rhombohedral AgTlSe2 (#166) | PET-OMat-S (machine-learned potential) | volume: 24 A^3/atom [experiment: AgTlSe2 (P-31m): volume 28.01 Å³/atom (diffraction)]
strontiofluorite (SrF2) | GGA-PBEsol (remark: without LO-TO splitting) | highest Γ-point phonon frequency: 284 cm⁻¹ [experiment: highest zone-centre phonon 383 cm⁻¹ (fluorite, 300 K)]
monoclinic Ta2VC3 (#12), ordered variant in Immm | r²SCAN | a: 5.371 Å | b: 9.288 Å | unit-cell edge length c: 3.101 Å | crystallographic density D_x: 11.80 g cm⁻³ | nearest-neighbor distance averaged over all atoms: 2.171 Å
rhombohedral TiVO3 (#161), under an applied pressure of 5 GPa | revPBE | magnetization M: 0.3 μB/atom
tetragonal TiWCr2C2 (#99), uniaxial [110] strain of +0.75% | GGA-PBEsol | strain averaged over the two transverse directions: -0.134 %
rhombohedral BaCdF2Cl2 (#166) | PET-MAD-S 1.6+D3(BJ) (machine-learned potential) | heat of formation: -2.4 eV/atom
trigonal MgZn2O3 (#156), +1.5% (10-10) biaxial strain | LDA | calculated electronic band gap: 1.3 eV [experiment: MgZn2O3 (alloy, P63mc): band gap 3.99 eV (film, optical transmission)]
cubic K2OsBr6 (#225), uniaxial [001] strain of +1% | PET-OMat-S (machine-learned potential) | volume: 33 A^3/atom [experiment: unstrained K2OsBr6 (Fm-3m): volume 30.35 Å³/atom (diffraction)]
wurtzite BP (P63mc), +2% biaxial strain in the (0001) plane | PET-OMat-S+D3(BJ) (machine-learned potential) | volume: 12 A^3/atom [experiment: unstrained BP (F-43m): volume 11.77 Å³/atom (diffraction)]
hexagonal CdIn2GeO6 (#187) | LDA | volume: 13 A^3/atom
rhombohedral AlBN2 (#160) | GGA-PBEsol (remark: doubtful: it includes the strain energy of another functional's geometry) | heat of formation: -1.1 eV/atom
tetragonal Ba2ZrSnO6 (#123), (001) in-plane biaxial strain of +2.4%, no out-of-plane cell relaxation | GGA-PBE | conduction-band effective mass: 0.29 m₀
Mg4ZrSnO8 (P2/m), +1.5% biaxial strain in the (001) plane | GGA-PBEsol | conduction-band effective mass: 0.40 m₀
orthorhombic SrH4O3 (#26), (100) in-plane biaxial strain of +1.6%, no out-of-plane cell relaxation | HSE06@PBE | calculated minimum direct band gap: 6.205 eV
face-centered cubic Rh | GGA-PBE | N(E) within ~0.2 eV of E_F: 1.389 states/eV per atom | mean Fermi velocity ⟨v_F⟩: 5.827 10⁵ m/s | Voigt–Reuss–Hill shear modulus: 155.9 GPa | E_Hill: 389.7 GPa | elastic stiffness constant C11: 416.6 GPa | elastic stiffness constant C12: 181.1 GPa [experiment: shear modulus 147 GPa (fcc, 298 K, annealed), Young's modulus 380 GPa (fcc, sample of hardness 135 HB), C11 413 GPa (single crystal), C12 194 GPa (fcc, 300 K)]
orthorhombic ordered In0.5Ga0.5S (#31) | GGA-PBEsol | a: 3.772 Å | b: 4.466 Å | unit-cell edge length c: 10.14 Å | crystallographic density D_x: 4.834 g cm⁻³ | nearest-neighbor distance averaged over all atoms: 2.383 Å
orthorhombic HfZrNb2O8 (#38), +1% (001) biaxial strain | GGA-PBEsol (remark: doubtful: the average over energy may be far from the value at the Fermi level itself, and can even change the other way) | N(E) within ~0.4 eV of E_F: 0.562 states/eV per atom
epsilon-InSe, -2.4% (0001) biaxial strain | PET-OMAD-S+D3(BJ) (machine-learned potential) (remark: without LO-TO splitting) | highest Γ-point phonon frequency: 240 cm⁻¹ [experiment: unstrained InSe (P-6m2): highest zone-centre phonon 226 cm⁻¹ (Raman scattering)]
orthorhombic NbRu2IrO8 (#44) | MACE-MPA-0 (machine-learned potential) | bulk modulus B: 237 GPa
Ag6Cu6Sn3Sb (Pmm2) | MACE-MPA-0 (machine-learned potential) | lowest zone-centre optic mode frequency (negative when imaginary): 29.61 cm⁻¹
orthorhombic Y2In3N5 (#71) | PET-MAD-S 1.6 (machine-learned potential) | lowest zone-centre optic mode frequency (negative when imaginary): 94.35 cm⁻¹
GeSiO4 (P63), P3 order with 100% unlike pairs | rigid-ion Morse (force field) (remark: doubtful) | volume: 19 A^3/atom
monoclinic Sn3Ge8C (#6) | revTPSS | N(E) within ~0.4 eV of E_F: 0.156 states/eV per atom
tetragonal PtAu2 (#139) | TPSS | N(E) within ~0.2 eV of E_F: 0.442 states/eV per atom | mean Fermi velocity ⟨v_F⟩: 7.826 10⁵ m/s
AuPdSn2 (P-3m1) | GGA-PBEsol | N(E) within ~0.2 eV of E_F: 0.369 states/eV per atom | mean Fermi velocity ⟨v_F⟩: 9.410 10⁵ m/s
monoclinic Sn2Si4C5Ge (#6), uniaxial [100] strain of +1% | GGA-PBE | maximum distance from C to its first-shell neighbors: 2.236 Å | strain averaged over the two transverse directions: -0.171 %
rhombohedral LaAlO3 (R-3c), +2.25% uniaxial strain along [11-20] | MACE-MPA-0 (machine-learned potential) | ΔE vs. the undeformed cell: 4.665 meV atom⁻¹ | uniaxial stress (tension positive): 6.215 GPa
CuAu-I Ga0.5Al0.5As | PBE+D3(BJ) | volume: 23 A^3/atom
tetragonal Li2Au (#140) | GGA-PBE (remark: doubtful: it includes the strain energy of another functional's geometry) | heat of formation: -0.4 eV/atom
K2S (P63/mmc) | HSE06@PBE | calculated electronic band gap: 3.6 eV
monoclinic In4AlN3Sb2 (#8) | r²SCAN (remark: doubtful: it includes the strain energy of another functional's geometry) | heat of formation: -0.2 eV/atom
rhombohedral HfSi6C7 (#160) | GFN1-xTB (tight binding) | reciprocal of the direction-averaged inverse hole effective mass: 2.006 m₀